DFT results

formula & space group & case & method & remark & result & lab value \\
\hline
BeS4Zn3 & P-43m, cubic & - & DFT-PBEsol & - & directionally averaged hole effective mass (harmonic mean) 0.453 m₀; G_Hill 40.47 GPa; Hill-averaged Young's modulus 104.5 GPa; single-crystal elastic constant C11 118.1 GPa; single-crystal elastic constant C12 65.88 GPa & - \\
Mg3O4Zn & P-43m, cubic & at 4 GPa & EV93 & - & calculated direct gap E_g,dir 3.365 eV & - \\
InLaSe2 & Pmn21, orthorhombic & - & DFT (r2SCAN) & without LO-TO splitting & highest phonon wavenumber at q = 0 (without LO–TO splitting) 200 cm^-1 & - \\
Li2O & P42/mnm, tetragonal & -3.6% biaxial strain in the (110) plane & DFT (r2SCAN) & - & minimum optical phonon frequency ω_min at the Γ point (imaginary modes negative) 116.8 cm^-1; mean electronic dielectric constant ε_∞ 2.813; orientationally averaged refractive index in the long-wavelength limit 1.677 & unstrained Li2O (Fm-3m): electronic permittivity 2.68 (infrared reflectivity); unstrained Li2O (cubic, Fm-3m): refractive index 1.644 (at 589 nm, 298 K) \\
Ba2AgAuP2 & P-6m2 & - & hybrid DFT (HSE06) & doubtful: it includes the strain energy of another functional's geometry & E_form -0.9 eV per atom & - \\
CMgN2 & R-3m, rhombohedral & +2% uniaxial strain along [0001] & DFT (LDA) & - & strain energy 4.856 meV/atom; uniaxial stress (tension positive) 7.433 GPa & - \\
Bi2KLiMg2 & P4mm, tetragonal & - & PET-OMat-S (machine-learned potential) & - & E_form -0.4 eV per atom & - \\
Bi4HgIn4Se & R3m, rhombohedral & - & DFT-PBEsol & - & minimum optical phonon frequency ω_min at the Γ point (imaginary modes negative) 15.99 cm^-1 & - \\
GeSi4Sn & P3m1, trigonal & -0.8% uniaxial strain along [0001] & DFT-PBEsol & - & electronic DOS in a window of about ±0.4 eV centered on the Fermi energy 0.097 states/eV per atom; strain energy 0.657 meV/atom; uniaxial stress (tension positive) -1.179 GPa & - \\
AlAs5Ga4 & Imm2, orthorhombic & - & DFT-PBEsol & - & E_form -0.3 eV per atom & - \\
NaSbSe2 & R-3m & +1.5% biaxial strain in the (11-20) plane & DFT (r2SCAN) & - & calculated VBM–CBM gap 0.9 eV & unstrained NaSbSe2 (Fm-3m): band gap 1.3 eV (298 K, approximate) \\
Ag2CuPbTe4 & I-42m, tetragonal & - & DFT (r2SCAN) & - & density 6.527 g/cm^3; average nearest-neighbor distance 2.652 Å; a-axis length 6.256 Å; c-axis lattice parameter 12.96 Å; mean Cu-site bond distance (CN = 4) 2.556 Å & - \\
C2CdNiO6 & R-3, rhombohedral & - & hybrid DFT (HSE06) & - & atomic volume 10 Å3/atom & - \\
LaTiAlGe2 & I-4m2 & - & DFT-PBEsol & - & single-crystal elastic constant C44 45.02 GPa; direction-averaged Drude plasma frequency 2.059 eV; intraband plasma frequency ω_p (E ∥ ab) 1.950 eV; c-axis Drude plasma frequency 2.262 eV; ρ_0λ averaged over transport directions 33.61 10⁻¹⁶ Ω m²; resistivity–mean free path product in the basal plane 36.10 10⁻¹⁶ Ω m² & - \\
α-B & - & at 10 GPa & PET-OMAD-S (machine-learned potential) & - & atomic volume 7 Å3/atom & B (R-3m) at ambient pressure: volume 7.32 Å³/atom (diffraction) \\
delafossite AlCuO2 & R-3m, rhombohedral & +0.8% uniaxial strain along [11-20] & r2SCAN+D4 & - & static dielectric constant ε_0 9 & unstrained AlCuO2 (R-3m): static permittivity 5.5 (single crystal, along c, polarized infrared reflectance) \\
CuGaO4Sn2 & C2/m, monoclinic & +3% uniaxial strain along [001], other dimensions held & HSE12s & - & minimum optical phonon frequency ω_min at the Γ point (imaginary modes negative) 70.44 cm^-1 & - \\
Sb3Ga2N4As & R3m & - & DFT-PBEsol & - & E_form 0.3 eV per atom & - \\
As2CuGa3Se2 & P-4m2, tetragonal & - & PET-OMat-S (machine-learned potential) & - & minimum optical phonon frequency ω_min at the Γ point (imaginary modes negative) 57.40 cm^-1 & - \\
Ga2In2S5Te & Cm, monoclinic & - & BEEF-vdW & - & directionally averaged hole effective mass (harmonic mean) 0.378 m₀; formation energy referenced to the Cmc21 phases of InGaTe3 and InGaS3 13.13 meV/atom & - \\
Cu2AuAsSe4 & I-42m & - & DFT-PBEsol & - & atomic volume 22 Å3/atom & - \\
TaZrCrRu & P4mm & - & DFT (LDA) & - & magnetic moment 0.1 μB/atom & - \\
As2CaNi2 & I4/mmm, tetragonal & on the lattice of CaRu2As2 & hybrid DFT (HSE06) & - & electronic DOS in a window of about ±0.2 eV centered on the Fermi energy 0.372 states/eV per atom & - \\
C4Si3Ti & Pmm2, orthorhombic & +1% biaxial strain in the (001) plane & DFT-PBEsol & - & minimum optical phonon frequency ω_min at the Γ point (imaginary modes negative) 195.4 cm^-1; mean electronic dielectric constant ε_∞ 10.30; orientationally averaged refractive index in the long-wavelength limit 3.210 & - \\